Calculated properties

[MACE-MPA-0 (machine-learned potential)] Gd6GeTe3Se2 in C2/m (remark: not the ground state): mean atomic volume = 28 Å³/atom
[MACE-MPA-0 (machine-learned potential)] silver aluminum sulfide (AgAl2S4) in P-42m: mean atomic volume = 23 Å³/atom
[EAM (force field)] Pd-Cu compound PdCu in Pmmn: mean atomic volume = 14 Å³/atom [experiment: PdCu (Pm-3m): volume = 13.34 Å³/atom (diffraction)]
[rVV10] C18H18Br2N2O2 in P-1, at 1 GPa: mean atomic volume = 9 Å³/atom [experiment: C18H18Br2N2O2 (P-1) at ambient pressure: volume = 10.70 Å³/atom (296 K, diffraction)]